Simulation summary

Compound	Space group	System	Theory	Remark	Result	measured
Sr4PbS5	I4/mmm	-	r2SCAN+SOC	-	computed band gap 1.26 eV	-
PtNi2B3	C2/m	-	WC	-	density of states within about 0.4 eV of the Fermi level 0.272 states/eV per atom	-
CdHgS2	I-42d	+1.5% biaxial strain in the (100) plane, other dimensions held	hybrid DFT (HSE06)	without LO-TO splitting	highest zone-center phonon 273 cm-1	-
InBr2I	P63/mmc	-	AM05	-	volume 48.9 Å³/atom	-
RuMgAs	P-62m	-	DFT (PBEsol)	without LO-TO splitting	highest zone-center phonon 304 cm-1	-
Mg4SnSe2Te3	R3m	-	PET-OMat-S (machine-learned potential)	without LO-TO splitting	highest zone-center phonon 277 cm-1	-
ordered InGaS2.5Se0.5	C2	-	MVS	-	hole mass (harmonic mean over directions) 0.785 m_e	-
AuPd2V	Fmmm	-	DFT (PBEsol)	-	density of states within about 0.4 eV of the Fermi level 0.796 states/eV per atom; shear modulus (Hill average) 83.61 GPa; Young's modulus (Hill average) 219.9 GPa; highest zone-centre vibration of the computed cell 227.8 cm⁻¹; largest spin moment on one atom 1.452 μB; Poisson's ratio (Hill average) 0.315	-
SiP	R-3m	at 1.5 GPa	r2SCAN+D3(BJ)	-	lowest optical phonon at the zone centre (negative if imaginary) 116.5 cm⁻¹	-
SrIn2O4	Pnma	+1.2% uniaxial strain along [001]	DFT (PBEsol)	-	volume 13.3 Å³/atom	unstrained SrIn2O4 (Pnma): volume = 13.10 Å³/atom (diffraction)
AlRuY	P-6m2	-	DFT (PBEsol)	-	resistivity times mean free path, ρλ (mean over directions) 10.90 10⁻¹⁶ Ω m²; resistivity times mean free path, ρλ (in the basal plane) 8.891 10⁻¹⁶ Ω m²; resistivity times mean free path, ρλ (along c) 19.87 10⁻¹⁶ Ω m²; Poisson's ratio (Hill average) 0.351; longitudinal speed of sound in a polycrystal 4.971 km/s; transverse speed of sound in a polycrystal 2.380 km/s	-
NbSrNO2	P4mm	-	MACE-MPA-0 (machine-learned potential)	doubtful: it relaxed to a cell whose proportions differ from the given one's by over 8%	volume 14.1 Å³/atom	-
Cs2SeCl4Br2	I4/mmm	-	DFT (r2SCAN)	-	lowest optical phonon at the zone centre (negative if imaginary) 41.26 cm⁻¹; mean electronic relative permittivity 3.467; long-wavelength refractive index (mean over directions) 1.862; birefringence (extraordinary less ordinary index) 0.104	-
ScAl3N4	R3m	+0.75% biaxial strain in the (0001) plane	DFT (PBEsol)	-	volume 11.5 Å³/atom	-
Zn2Au2LuMg	P-3m1	-	DFT (LDA)	-	formation energy -0.55 eV/atom	-
NiPt2W	I4/mmm	on the lattice of WRu2Ni	DFT (r2SCAN)	-	density of states within about 0.2 eV of the Fermi level 0.613 states/eV per atom; mean Fermi velocity 3.741 10⁵ m/s; largest spin moment on one atom 0.000 μB	-